Computed values

1. GeHf4Ni [#97]: optB88-vdW volume 18.6 Å³/atom
2. CsRbTe2 [#26], -2% biaxial strain parallel to (001): HSE lattice constant a 4.891 Å, lattice constant b 6.080 Å, lattice constant c 11.62 Å, density 4.551 g/cm³, mean distance to the nearest neighbour 3.266 Å, shortest distance from Rb to its first shell of neighbours 3.695 Å
3. Cd2Sb2O7 [C2/m]: r²SCAN hole mass (harmonic mean over directions) 2.092 m_e, shear modulus (Hill average) 25.03 GPa, Young's modulus (Hill average) 68.70 GPa, Poisson's ratio (Hill average) 0.372, longitudinal speed of sound in a polycrystal 4.678 km/s
4. 3R-tungsten disulfide [#160], -1.2% axial strain in the [1-100] direction: r²SCAN+D3(BJ) lattice constant a 3.145 Å, lattice constant c 18.60 Å, density 7.697 g/cm³, mean distance to the nearest neighbour 2.395 Å, shortest distance from W to its first shell of neighbours 2.395 Å, longest distance from W to its first shell of neighbours 2.406 Å; vs observed: unstrained WS2 (3R, R3m): density = 7.73 g/cm³; unstrained WS2 (rhombohedral, R3m): a = 3.162, c = 18.5 Å
5. Co4Si [#87], -0.5% axial strain in the [001] direction: r²SCAN (remark: without LO-TO splitting) top optical phonon 328 cm-1
6. AsBiCaMg2 [#156]: TASK mean electron mass 0.43 m_e
7. GaHfNi4 [#65]: HSEsol volume 12.5 Å³/atom
8. Ag4Al [#65]: GGA-PBEsol density of states within about 0.2 eV of the Fermi level 0.296 states/eV per atom, shear modulus (Hill average) 20.64 GPa, Young's modulus (Hill average) 57.79 GPa, Drude plasma energy (mean over directions) 7.488 eV, resistivity times mean free path, ρλ (mean over directions) 10.33 10⁻¹⁶ Ω m², Poisson's ratio (Hill average) 0.400
9. Mg2SSe3Zn2 [#156]: PET-OMat-S+D3(BJ) (machine-learned potential) (remark: without LO-TO splitting) top optical phonon 378 cm-1
10. Li3NaSe2 [#115]: GGA-PBEsol energy of formation -1.16 eV/atom
11. Ag2SrTe2 [#164]: GGA-PBEsol mean electron mass 0.10 m_e
12. Zr4RuRh [P4/mmm]: WC energy of formation -0.51 eV/atom
13. zincblende magnesium selenide, under +1.2% shear between [001] and [110]: HSE calculated band gap 3.61 eV; vs observed: unstrained MgSe (zincblende, F-43m): band gap = 4.0 eV
14. AlB4N5 [#82]: GFN1-xTB (tight binding) transverse speed of sound in a polycrystal 8.022 km/s, elastic Debye temperature 1387 K
15. FeGa [#63]: DFT-LDA (remark: not the ground state) energy of formation -0.07 eV/atom
16. antiperovskite BiMg3N: GGA-PBEsol (remark: without LO-TO splitting) top optical phonon 411 cm-1
17. Sc3Zr [#123]: HSE (remark: doubtful: it includes the strain energy of another functional's geometry) energy of formation 0.05 eV/atom
18. pyrochlore Lu2O7V2, pressure: 12 GPa: GGA-PBEsol net moment 0.18 μB/atom; vs observed: Lu2O7V2 (pyrochlore, Fd-3m) at ambient pressure: saturation moment per atom = 0.169 μB (4.2 K)
19. Cu2GaInTe4 [#82], (110) plane strained biaxially by +2.25%, remaining dimensions unchanged: PBE0 calculated band gap 1.47 eV; vs observed: Cu2GaInTe4 (alloy, I-42d): band gap = 1.27 eV (film, optical absorption)
20. SrThF6 [Fm-3m]: HSE Poisson's ratio (Hill average) 0.337
21. Rb6Cl2IBr3 [C2]: MACE-MPA-0 (machine-learned potential) volume 42.2 Å³/atom
22. As4BeGe2Mg [#121]: r²SCAN volume 22.1 Å³/atom
23. CdInPSe [#160]: r²SCAN hole mass (harmonic mean over directions) 0.179 m_e
24. AlInO8V2 [#12]: HSE calculated band gap 4.68 eV
25. CHf3N3Zr [#123]: MACE-MPA-0 (machine-learned potential) energy of formation -1.63 eV/atom
26. ClHOTh [#166]: SevenNet-0+D3(BJ) (machine-learned potential) energy of formation -2.45 eV/atom
27. Be3Se4Zn [#215]: GGA-PBEsol density 4.638 g/cm³, mean distance to the nearest neighbour 2.265 Å, lattice constant a 5.268 Å, mean distance from Zn to its 4 nearest neighbours 2.391 Å, mean distance from Be to its 4 nearest neighbours 2.247 Å
28. GeLi4N6SnSr3 [#8]: GGA-PBEsol calculated band gap 1.85 eV
29. MgVPb [P4/nmm], at 4 GPa: SCAN volume 18.9 Å³/atom
30. lutetium tantalate [#13]: HSE volume 12.4 Å³/atom; vs observed: volume = 11.92 Å³/atom (diffraction)
31. TiZn2Si [P4/mmm]: r²SCAN energy of formation -0.33 eV/atom
32. Ga3IrLa [#107], at the lattice parameters of LaNiGa3: HSE (remark: without LO-TO splitting) top optical phonon 255 cm-1